First-principles data

When ZnTi5N6 (space group C2/m) is calculated with r2SCAN, Reuss's bound at 300 K, the bulk modulus in the Reuss approximation at T = 300 K from the r2SCAN meta-GGA is 265.6 GPa.
When the (010) surface of Mg2ZnO3 (space group Immm) is calculated with DFT (r2SCAN), the surface energy is 1.01 J m-2.
When Sr9Cu2Zn4O14 (space group C2/m) is calculated with TASK, the computed energy difference ΔEg between the smallest direct and fundamental band gaps in TASK is 0.00 eV.
When Ba2Hf7O16 (space group R-3) is calculated with DD-r2SCANH with spin-orbit coupling, the computed energy band gap is 6.58 eV.
When Sc2SeO6 (space group P212121) is calculated with DFT (r2SCAN), the max. principal κL (300 K, BTE, r2SCAN) is 4.49 W/mK.
When 2H-barium cobaltate is calculated with DFT (r2SCAN), the atomic volume is 13.0 A^3/atom. Measurements on BaCoO3 (P-6m2) find a volume of 13.11 Å³/atom (diffraction).
We ran r2SCAN+rVV10 on ZnSnSbAs (space group Cc) and found that its G-modulus is 31 GPa and its Young's modulus E is 78 GPa.
We ran Boltzmann equation in r2SCAN+U on Y2MnFeO6 (space group P2_1/c) (remark: without scattering by spins) and found that its κL,max/κL,min at 300 K from the r²SCAN+U phonon BTE is 1.49, its r2SCAN+U BTE phonon thermal conductivity κph in the direction of poorest heat conduction at 300 K is 3.56 W/mK, its average lattice thermal conductivity at 300 K from the Boltzmann transport equation with r2SCAN+U is 4.35 W/mK and its mean phonon thermal conductivity κph at 300 K and 50 nm grain size calculated using r2SCAN with a Hubbard U correction is 2.9 W/mK.
When Sc2Ag3 (space group I4/mmm) is calculated with DFT (r2SCAN), the square root of the Fermi-surface average of v_F² is 4.58 10⁵ m/s, the intraband plasma frequency for a-axis polarisation is 4.30 eV, the plasma energy along the b direction is 4.30 eV and the ħω_p,c is 4.09 eV.
When HgBeTe2 (space group I-42d) is calculated with Boltzmann equation in r2SCAN, the wave-like tunneling fraction of the lattice thermal conductivity at 300 K from the Boltzmann transport equation with r2SCAN is 5.29 %, the anisotropy factor κ_lat(max)/κ_lat(min) at T = 300 K from the BTE with the r2SCAN meta-GGA is 1.11, the lattice contribution to the thermal conductivity along the least conducting axis at 300 K, calculated by solving the BTE with the r²SCAN functional is 1.53 W/mK, the average phonon linewidth-to-frequency ratio at 300 K from the Boltzmann transport equation with r2SCAN is 2.48 % and the average lattice thermal conductivity at 300 K from the Boltzmann transport equation with r2SCAN is 1.64 W/mK.
We ran hybrid DFT (HSE06) on CaFe2O4-type strontium yttrate and found that its net spin moment is 0.00 μ_B/atom.
When Ga5P3Te3(010) (space group Pmm2) is calculated with DFT (r2SCAN), the WF is 4.54 eV.
When wurtzite zinc monoxide (space group P6_3mc) is calculated with HSE06 with spin-orbit coupling, on the junction's k-mesh, the computed band gap of the junction material with spin-orbit coupling is 2.52 eV.
We ran r2SCAN, from the Fermi surface on Y3GeN2 (space group P6_3/mmc) and found that its average plasma frequency is 3.41 eV.
We ran DFT (r2SCAN) on KCa2LaF8 (space group P4/mmm) and found that its G-modulus is 35 GPa and its Young's modulus E is 91 GPa.
When Sc4TaN5 (space group P6_3/mmc) is calculated with DFT (r2SCAN), the atomic volume is 11.1 A^3/atom.
We ran DFT (r2SCAN) on Ca2RhZn6 (space group P-3m1) and found that its K0 is 71 GPa.
We ran r2SCAN, from the optical spectrum on Ba4Zn3Ga5 (space group P-6m2) and found that its plasma frequency of the Drude term is 3.08 eV.
We ran DFT (r2SCAN) on CsCl-type LuMg(210) and found that its WF is 3.43 eV.
When MoCuZn2 (space group P4/mmm) is calculated with DFT (r2SCAN), the theoretical density is 8.88 g cm⁻³, the energy relative to competing phases is 151 meV per atom, the cohesive energy is 3.06 eV/atom and the D(EF) is 0.38 per eV per atom.
When Ba3IrO7(201) (space group P4/mbm) is calculated with DFT (r2SCAN), the surface energy is 0.55 J m-2.
We ran AMSET without the carriers' screening of phonons (r2SCAN's bands fitted to HSE06's, with spin-orbit coupling) on kesterite-type Ag2ZnGeS4 and found that its POP share of the total electron scattering rate at 600 K (pure crystal) is 92 %, its ratio of the maximum n-type power factor along the best axis to the worst-axis power factor at the same carrier concentration (AMSET, 600 K) is 1.0, its maximum n-type power factor along the best axis at 600 K (AMSET) is 4.4 μW/(cm K²), its electrical conductivity σ calculated with AMSET for 10¹⁹ cm⁻³ electron doping at 600 K is 111 S/cm and its electron mobility at n = 10¹⁹ cm⁻³ and 600 K (AMSET) is 69 cm²/Vs.
When Ca2SnO4 (dicalcium stannate) (space group Pbam) (temperature: 300) is calculated with hybrid DFT (HSE06), the largest principal value of the lattice thermal conductivity tensor at 300 K (HSE06, phonon BTE) is 15.88 W/mK, the isotopically pure mean κL at 300 K (HSE06, BTE) is 10.83 W/mK, the 4-phonon scattering normalised by total scattering for heat-transporting modes at 300 K (phonon Boltzmann equation, HSE06 hybrid DFT) is 6.0 %, the mean free path above which phonons carry half of the heat at 300 K (Boltzmann transport, HSE06) is 31.1 nm, the HSE06 lattice thermal conductivity in the a direction at 300 K from the phonon BTE is 7.95 W/mK and the b-axis lattice thermal conductivity at 300 K (HSE06, phonon BTE) is 8.20 W/mK.
We ran DFT (r2SCAN) on Heusler Ni2ZrIn and found that its net spin moment is 0.00 μ_B/atom.
When ScAl7N8 (space group Cm) is calculated with DD-RSH-CAM, the computed energy band gap is 6.06 eV.
We ran the Bethe-Salpeter equation (on r2SCAN's bands, from G0W0's gap) on Ba3Ga4O9 (space group P-1) and found that its computed energy of the lowest optically active exciton (with Eg from G0W0) is 5.13 eV.
We ran DFT (r2SCAN) on PbNi2InO6(10-14) (space group R3) and found that its surface energy is 1.22 J m-2.
We ran anisotropic Eliashberg theory in PBEsol on TcSi (space group P213) and found that its critical temperature within the anisotropic Migdal–Eliashberg formalism is 1.5 K.
When Co3Al2Si (space group P4/mmm) (compare: elements) is calculated with RPBE, the volume V from the Hammer–Hansen–Nørskov functional (RPBE) is 11.58 A^3/atom, the RPBE formation energy is -0.535 eV/atom and the largest atomic magnetic moment calculated with the RPBE functional is 0.57 μ_B.
We ran the Boltzmann equation for a metal (r2SCAN, scaled by Ziman's formula, with PBEsol's spin-orbit correction) on Ti3TaGe2C2 (space group P3m1) and found that its phonon-limited resistivity at 77 K from the Ziman formula (r2SCAN, including any spin-orbit correction) is 2.62 uOhm cm.
When AsTe (space group Fm-3m) is calculated with r2SCAN+rVV10, the intraband plasma frequency for a-axis polarisation is 11.47 eV, the plasma energy along the b direction is 11.47 eV, the ħω_p,c is 11.47 eV and the max. eigenvalue of the ωp tensor is 11.47 eV.
When In4SnBi4 (space group I4/m) is calculated with r2SCAN+rVV10, the intermediate-to-maximum principal plasma frequency ratio is 0.95, the solar absorptance of a flat surface is 19 %, the daylight transmittance at a film thickness of 200 nm is 0.00 %, the −ε1/ε2 at 555 nm is 1.33, the R at 555 nm is 80 % and the 555 nm reflectivity contrast between light polarizations is 7 points.